Computed values

When MoS2 (space group C2/m) is calculated with r2SCAN+D4, the cell volume per atom is 18.1 A^3/atom. When MoS2 (R3m) is measured, the volume is 17.61 Å³/atom (diffraction).
We ran DFT-r2SCAN on ZrGa2Al (space group I-4m2) and found that its cell volume per atom is 17.3 A^3/atom.
We ran DFT-HSE06 on Sr3O2(SO4) (space group Cmc21) and found that its cell volume per atom is 17.3 A^3/atom.
When triclinic La16TbIr15O48 (space group P1, triclinic) is calculated with r2SCANh, the cell volume per atom is 12.8 A^3/atom.
When tetragonal SrAu2O4 (space group P4_2/mmc, tetragonal) is calculated with r2SCAN+rVV10, the cell volume per atom is 15.8 A^3/atom. In the lab, SrAu2O4 (I41/a) shows a volume of 13.88 Å³/atom (diffraction).
When Sc8RuPd5Cu2 (space group P4/nmm) is calculated with DFT-r2SCAN, the cell volume per atom is 17.5 A^3/atom.
When Eu3Ag2 (space group R-3) is calculated with DFT-r2SCAN, the cell volume per atom is 31.3 A^3/atom. In the lab, Eu3Ag2 (P4/mbm) shows a volume of 32.32 Å³/atom (diffraction).
When orthorhombic Tl15Sr16AuBr32Cl16 (space group Cmm2, orthorhombic) is calculated with r2SCAN+rVV10, the cell volume per atom is 33.2 A^3/atom.